| compound | symmetry | case | experimental value | method | remark | result |
|---|---|---|---|---|---|---|
| ZnNiTi$_4$(110) surface | P4/mmm, No. 123 | 8.4-Å-thick slab | - | PET-OMat-S (machine-learned potential) | - | surface energy γ 1.81 J m-2 |
| InRh$_3$ | I4/mmm, No. 139 | - | - | LAK | - | D(E) averaged from about 0.4 eV below to about 0.4 eV above E$_F$ 1.030 states/eV per atom |
| CoInF$_6$ | R-3, No. 148 | zinc-on-indium substitution (Zn$_{In}$), on 1 of 4 sublattice sites | - | r²SCAN+rVV10 | doubtful: the run may have ended in a false, metastable or unconverged electronic or spin state | D(E) averaged from about 0.4 eV below to about 0.4 eV above E$_F$ 0.238 states/eV per atom; DOS spin polarization near E$_F$ -80.60 % |
| post-perovskite magnesium metagermanate | Cmcm, No. 63 | carbon-on-oxygen substitution (C$_{O}$) (4-fold site), on 1 of 30 sublattice sites | - | GGA-PBEsol | doubtful: two programs disagree under PBEsol | maximum site-projected spin moment 1.004 μB |
| AlAg$_3$ | P4/mmm, No. 123 | neutral vacancy on the aluminum sublattice (V$_{Al}$), 32 atoms per supercell | - | r²SCAN | - | average outward displacement of the defect's nearest neighbors -0.038 angstrom; largest displacement magnitude among host-lattice atoms 0.086 angstrom |
| MnCo2Ge | I4/mmm | - | MnCo2Ge (Fm-3m): ordered moment = 3.25 μB (for Mn, XMCD) | rev-vdW-DF2 | - | D(E) averaged from about 0.4 eV below to about 0.4 eV above E$_F$ 0.416 states/eV per atom; DOS spin polarization near E$_F$ 58.02 %; maximum site-projected spin moment 2.985 μB |
| W$_4$VNb$_5$(101) surface | P4/mmm, No. 123 | 12.5-Å-thick slab | - | rev-vdW-DF2 | doubtful: it includes the strain energy of another functional's geometry | surface energy γ 3.41 J m-2 |
| LaCo2P2 | P4/nmm | (100) surface, 8.0 Å film | - | r²SCAN+rVV10 | - | DOS spin polarization near E$_F$ 2.31 % |
| B1 cadmium oxide | - | - | a = 4.695 Å (NaCl type, slightly oxygen-deficient, about CdO0.995) | r²SCAN | - | a 4.724 angstrom |
| CrAu5 | Cmmm | - | - | HSE | - | D(E) averaged from about 0.4 eV below to about 0.4 eV above E$_F$ 0.244 states/eV per atom; maximum site-projected spin moment 4.054 μB |
| ordered In$_{0.6}$Al$_{0.4}$P(010) surface | C2/m, No. 12 | 5.6-Å-thick slab | - | GGA-PBEsol | - | surface energy γ 0.76 J m-2 |
| Sr$_5$N$_2$Se$_2$ | C2/m, No. 12 | - | - | HSE | - | enthalpy of formation -1.20 eV atom⁻¹ |
| Ba3Al5 | P63/mmc | neutral Al vacancy (10-fold site), 32-atom cell | - | HSE | - | D(E) averaged from about 0.4 eV below to about 0.4 eV above E$_F$ 0.375 states/eV per atom |
| scheelite-type sodium perrhenate(001) surface | - | 8.7-Å-thick slab | - | HSE06@PBE | - | calculated minimum direct band gap 5.230 eV |
| Co$_2$CaSiP | I4mm, No. 107 | neutral antisite cobalt on the silicon sublattice (Co$_{Si}$), 25-atom supercell, referenced to the pure elements | - | vdW-DF-cx | doubtful: it includes the strain energy of another functional's geometry | formation enthalpy 2.15 eV |
| Cd3Hg2S4Te | Imm2 | - | - | r²SCAN+D3(BJ) | doubtful | hole effective mass (harmonic mean over directions) 0.167 m_0 |
| ThCs$_2$I$_6$ | P-3m1, No. 164 | - | - | SOGGA | doubtful | electron band mass 1.65 m_0 |
| CdSn4Te5 | I4/m | (100) surface, 19.7 Å film | - | optB86b-vdW | - | D(E) averaged from about 0.2 eV below to about 0.2 eV above E$_F$ 0.121 states/eV per atom |
| IrCo5Ni4 | P3m1 | Pd substituting for Ni (site 2 of 4), 25% Pd | - | GGA-PBEsol | - | a 2.551 angstrom; cell length c 20.25 angstrom; ⟨d$_{NN}$⟩ (dopant site, 12-fold coordination) 2.643 angstrom; relative variation of the volume per atom 4.128 % |
| zinc tungstate(001) surface | P2$_1$/c, No. 14 | 10.3-Å-thick slab | - | SevenNet-0 (machine-learned potential) | - | surface energy γ 0.78 J m-2 |
| AlCuFeTi(110) surface | F-43m, No. 216 | 12.4-Å-thick slab | - | HSE | doubtful: it includes the strain energy of another functional's geometry | surface energy γ 2.07 J m-2 |
| ordered CdS$_{0.375}$Se$_{0.625}$ | P3m1, No. 156 | bromine-on-selenium substitution (Br$_{Se}$) (site 2 of 5), on 1 of 15 sublattice sites | - | GGA-PBEsol | - | substitution energy E$_{sub}$ 0.44 eV |
| CaCs$_4$F$_5$ | I4/m, No. 87 | neutral vacancy on the fluorine sublattice (V$_{F}$) (next to 2 Ca), 30 atoms per supercell | - | HSE | - | D(E) averaged from about 0.4 eV below to about 0.4 eV above E$_F$ 0.189 states/eV per atom |
| Sr2NbO4 | I4/mmm | (100) surface, 8.0 Å film | - | TASK | - | D(E) averaged from about 0.2 eV below to about 0.2 eV above E$_F$ 0.191 states/eV per atom |